Calculated properties

CsCrCl3 in Cc
functional: r2SCAN+U+rVV10
cell volume per atom: 26.6 Å³ per atom
expt.: CsCrCl3 (P63mc): volume 28.38 Å³/atom (diffraction)

Li2MoO3 in C2/m
functional: DFT (r2SCAN)
cell volume per atom: 8.7 Å³ per atom

Li3ScCl6 in C2
functional: r2SCAN+rVV10
cell volume per atom: 20.2 Å³ per atom

SrHI in P4/nmm
functional: DFT (r2SCAN)
cell volume per atom: 27.4 Å³ per atom
expt.: volume 26.91 Å³/atom (diffraction)

AlCu₂Gd₆ in Immm
functional: DFT (r2SCAN)
cell volume per atom: 26.5 Å³ per atom

ThCoI₄Br₂ in C2
functional: r2SCAN+U
cell volume per atom: 41.3 Å³ per atom

Mn₇ReN₂ in P4/mmm
functional: DFT (r2SCAN)
cell volume per atom: 12.1 Å³ per atom

Cs3Ho2F9 in R3m
functional: DFT (r2SCAN)
cell volume per atom: 20.9 Å³ per atom